Formula, Space group, System, Theory, Calculated VBM–CBM gap [eV], observed
TiO2(B), C2/m, "(110) facet, 10.6 Å thick film", HSE06, 4.43, "TiO2 (TiO2 (B), C2/m): band gap 3.0 eV (n-type)"
Pd2NiTaTi2Ge3, Amm2, -, r2SCAN, 0.00, -
BiBr3, C2/m, "sheet, 1 layer", PBEsol+D3(BJ), 2.90, -
BiSbTe3, R3m, "2D sheet, 1L nanosheet", LDA+SOC, 0.29, -
GaIn2Se3, P1, "2D sheet, thickness of 2 layers", HSE06@PBE, 1.88, -
α-PtO2, P-3m1, -, LDA, 1.20, "PtO2 (P-3m1): band gap 1.3 eV (film, optical)"
(10-10) wurtzite GeC surface, P6_3mc, "8.4 Å slab, dangling bonds saturated with H", r2SCAN, 3.07, -
(001) RbF surface, Fm-3m, 13.7 Å thick film, PBE+D3(BJ), 4.89, bulk RbF (Fm-3m): band gap 10.4 eV
(010) orthorhombic Ca2Ge surface, -, 7.2 Å thick film, PBEsol, 0.00, -
(100) TlAuSe2 surface, I-4m2, 9.1 Å thick film, PBEsol, 0.00, -
CdTe, -, "slab cut parallel to the (110) plane, t ≈ 14 Å, outermost Te atoms replaced with S", optB88-vdW, 0.82, -
CdCl2, R-3m, "sheet, 2 layers", HSE06, 4.94, "bulk CdCl2 (R-3m): band gap 6.4 eV (single crystal, near-normal-incidence reflectance)"